Calculations on HfSeS [P3m1] (1 + 1 superlattice) with PET-OMAD-S+D3(BJ) (machine-learned potential) yield a mean atomic volume of 21.4 Å³ per atom. With r2SCAN, we obtain for FePt2Ni [No. 47] (remark: doubtful: it includes the strain energy of another functional's geometry) a ΔH_f of -0.26 eV/atom. With PBEsol, we obtain for antiperovskite Li3OBr a mean atomic volume of 12.2 Å³ per atom. As measured, it has a volume of 13.35 Å³/atom (diffraction). With PBEsol, we obtain for BaSrPt2As2 [No. 164] a mean atomic volume of 24.3 Å³ per atom. Calculations on an ultrathin sheet of GaSe with PBE+D3(BJ) yield an E_vac − E_CBM of 3.78 eV. With r2SCAN, we obtain for SnMgGe2N4 [No. 8] an electron band mass of 0.61 mₑ. Calculations on FeW [Pm-3m] (1 + 1 superlattice) with RPBE yield a net magnetization of 0.90 Bohr magnetons per atom. With HSE06@PBE, we obtain for a sheet of BiSbSeTe2 (two layers, parallel, Te over Bi) (remark: doubtful) a VBM depth below vacuum of 5.58 eV.